formula	space group	case	theory	remark	result	observed
S$_{3}$Ta	P2$_{1}$/m	-	rev-vdW-DF2	-	V/N 18.6 Å³ per atom	S3Ta (C2/m): volume 19.46 Å³/atom (293 K, diffraction)
ordered CuIn$_{0.75}$Ga$_{0.25}$O$_{2}$	P2/m	neutral indium self-interstitial, 32-atom simulation cell	DFT-r2SCAN	-	calculated electronic gap between occupied and empty levels 0.000 eV	-
Co$_{4}$Fe$_{3}$Pd$_{3}$	P3m1	-	DFT-PBEsol	-	DOS within ~0.4 eV of E$_{F}$ 1.108 states/eV per atom; electron spin polarization in an energy window around E$_{F}$ -57.43 %; largest local magnetic moment (spin contribution) 2.696 μB	-
Br$_{4}$Cl$_{2}$PdRb$_{2}$	I4/mmm	neutral antisite palladium on the bromine sublattice, pure-element reservoirs, 36-atom supercell	r²SCAN+D3(BJ)	doubtful	ΔE$_{f}$ 0.75 eV	-